PET-OMAD-S (machine-learned potential) gives fcc Al a G_Hill of 37.24 GPa, a VRH Young's modulus of 96.97 GPa, a second-order elastic constant C11 of 122.0 GPa, a second-order elastic constant C12 of 61.32 GPa, a second-order elastic constant C44 of 42.70 GPa and a VRH Poisson's ratio of 0.302. In the lab, it shows a shear modulus of 25 GPa, a Young's modulus of 70 GPa (thin rod), a C11 of 108 GPa (fcc), a C12 of 61 GPa (face-centred cubic, literature experiment), a C44 of 28.5 GPa (single crystal, 293 K, ultrasonic) and a Poisson's ratio of 0.355 (298 K).
PBE0@PBE gives tetragonal Pb₂BiTaO₆ (I4/m) a computed band gap of 2.86 eV.